DFT results

HISS gives Ca2SnO4 (calcium orthostannate) (#55) (under biaxial strain of +1.5% in the (001) plane) a calculated band gap of 5.5 eV. Measurements on unstrained Ca2SnO4 (Pbam) find a band gap of 5.05 eV.
DFT-r2SCAN predicts that AgAlSe2 (P3m1) (on the lattice of AgAlS2) has a calculated smallest direct gap of 2.072 eV. In experiments on unstrained AgAlSe2 (I-42d), the band gap is 2.55 eV.